First-principles data

- GeSi3 (space group Pmmn), +3% biaxial strain in the (001) plane: MN12-SX computed smallest direct gap 0.820 eV
- zinc silicon nitride (space group I-42d), under 5 GPa: GW (G0W0 from r2SCAN) computed smallest direct gap 4.978 eV
- KSc2NbO6 (space group C2/m): WC computed smallest direct gap 3.318 eV
- Ba2Lu2O5 (barium lutetium oxide) (space group P4/mmm), under 12 GPa: HSE06 computed smallest direct gap 3.619 eV
- gallium tantalate (space group Cmmm), +1% [100] uniaxial strain: r2SCAN computed smallest direct gap 2.438 eV
- hafnium trisulfide (space group P2_1/m), -4.5% [010] uniaxial strain: r2SCAN+D3(BJ) computed smallest direct gap 1.071 eV [measured: HfS3 (monoclinic ZrSe3-type, P21/m): smallest direct gap 2.3 eV (nanostructure, UV-vis-NIR absorption)]
- barium titanate (space group R-3): r2SCAN+D3(BJ)-ATM computed smallest direct gap 4.037 eV [measured: BaTiO3 (tetragonal, P4mm): smallest direct gap 3.13 eV (single crystal, 298 K, from k^2 extrapolation, optical absorption edge)]
- KRbTl2O2 (potassium rubidium thallium oxide) (space group Cm), -2.4% (010) biaxial strain: PBEsol+D3 computed smallest direct gap 1.670 eV